DFT results

- Cs2Zn2HfSeS4 (C2/c): r2SCAN D$_{calc}$ 4.71 g/cm³, ΔE vs. competing phases 61 meV atom⁻¹, cohesive energy 3.88 eV per atom
- SrSi$_6$N$_8$ (Pmn2$_1$): HSE06 calculated E$_{gap}$ 3.1 eV [measured: SrSi6N8 (Imm2): band gap = 3.6 eV (powder, diffuse reflectance edge)]
- Sn$_3$IrY$_5$ (Pnma): r2SCAN formation energy per atom -0.9 eV per atom
- PtBaSi (I4$_1$md): r2SCAN formation energy per atom -0.8 eV per atom
- ZrPaSrNaO$_6$ (P-1): derived from HSE06, and from the study of self-trapping (r2SCAN, with the carrier's self-interaction removed), with any spin-orbit correction calculated electron polaron level relative to the valence band maximum, with any spin-orbit correction to E$_g$ 3.19 eV
- GaNi$_3$Y$_2$ (R-3m): r2SCAN D$_{calc}$ 7.30 g/cm³, ΔE vs. competing phases 59 meV atom⁻¹, cohesive energy 4.63 eV per atom, electronic density of states at the Fermi level N(E$_F$) 0.65 per eV per atom
- M-fergusonite NbLuO$_4$: r2SCAN modulus of rigidity 65 GPa, Young's modulus E 172 GPa
- Cu$_2$AgPSe$_4$ (I-4): HSE06+D3 calculated minimum direct band gap 1.27 eV, calculated band gap with SOC 1.19 eV, D$_{calc}$ 5.71 g/cm³, ΔE vs. competing phases 42 meV atom⁻¹
- K2HgTiTe4 (I-42m), interstitial Cu atom (Cu_i): r2SCAN+rVV10 binding energy E$_b$ of one inserted Cu atom -0.69 eV, volume occupied by a single inserted Cu atom 17.6 Å3, change in total magnetization of the cell upon insertion of one Cu atom 1 μ_B
- Ba$_4$As$_2$Te (I-42d), V$_{\mathrm{Te}}^{×}$, Te-rich growth conditions: r2SCAN+rVV10 defect formation enthalpy ΔH$_f$ 4.6 eV
- Ga$_2$S$_3$ (Imm2): r2SCAN atomic volume 22 Å^3/atom [measured: Ga2S3 (Cc): volume = 21.34 Å³/atom (294 K, diffraction)]
- Fe4Pt3Au (P4/mmm): r2SCAN D$_{calc}$ 14.75 g/cm³, ΔE vs. competing phases 34 meV atom⁻¹, cohesive energy 5.12 eV per atom, electronic density of states at the Fermi level N(E$_F$) 0.52 per eV per atom
- Be$_4$SrO$_5$ (C2): r2SCAN magnetic moment per atom 0.0 μB per atom
- beta-MnO$_2$: r2SCAN+U ΔG(*OH) 1.29 eV, O₂ evolution overvoltage 1.01 V, reaction Gibbs energy ΔG of the OH-to-O step 2.24 eV, distance of the descriptor ΔG(*O) − ΔG(*OH) from 1.6 eV 0.64 eV
- La2Au2In (P4/mbm): r2SCAN+rVV10 magnetic moment per atom 0.0 μB per atom
- NaBa2BiTe (P4/nmm): HSE06 calculated minimum direct band gap 0.67 eV, calculated band gap with SOC 0.07 eV